According to r2SCAN, CsScNb2O7 (space group P4/mmm, tetragonal) has a crystal density of 4.779 g/cc, a mean nearest-neighbour (NN) spacing of 2.085 angstrom, a unit cell dimension a of 3.843 angstrom, a unit-cell edge length c of 11.19 angstrom and an average distance from the Sc site to its 12 nearest neighbors of 2.591 angstrom.

According to PBEsol, CO2 (space group C2, monoclinic) ((001)-plane biaxial strain: -3%) has a computed minimum direct energy gap of 7.819 eV.

According to PBE, Co2Ni3Si10 (space group Immm, orthorhombic) has an enthalpy of formation of -0.43 eV per atom.

According to PBE, AgSnTeSe (space group R3m, rhombohedral) (remark: doubtful) has a density of states within about 0.2 eV of the Fermi energy of 0.295 states/eV per atom.

According to PBEsol, Li2CaSiO4 (space group P3121) has a mean atomic volume of 10.6 Å³/atom. Experimentally, Li2CaSiO4 (I-42m) has a volume of 10.33 Å³/atom (diffraction).

At the PBEsol level, PtNiGe2 (space group Pmn21) (+5.4% shear strain between [010] and [001]) shows a density of states within about 0.2 eV of the Fermi energy of 0.303 states/eV per atom, an elastic strain energy of 13.16 meV atom⁻¹ and a shear stress τ of 5.265 GPa.

At the PBE level, ordered Hf0.8Zr0.2C (space group R-3m, rhombohedral) ((0001)-plane biaxial strain: -1.5%) shows a computed Eg of 0.00 eV.

According to HSE06, ferroelectric orthorhombic HfO2 ((001)-plane biaxial strain: +3%) has a computed Eg of 6.06 eV. In experiments on HfO2 (phase not stated), the band gap is 6.0 eV (gate dielectric).

According to PET-OMat-S (machine-learned potential), VCo6Ge3Si3 (space group P6mm, hexagonal) has a bulk modulus B0 of 181 GPa.

According to PBEsol, fergusonite LaNbO4 ((010)-plane biaxial strain: -1%) has a computed minimum direct energy gap of 3.804 eV. In experiments on LaNbO4 (C2/c), the optical gap is 4.35 eV (from a fit that allows for excitons, at an unstated temperature, by diffuse reflectance, on a powder).

At the r2SCAN level, Zr2SnTiO8 (space group I-42m, tetragonal) shows a min. optical phonon freq. at Γ (imag. as negative) of 89.30 cm-1.

At the r2SCAN level, CaCdZn6S8 (space group P-42m, tetragonal) shows an effective mass of electrons of 0.20 m0.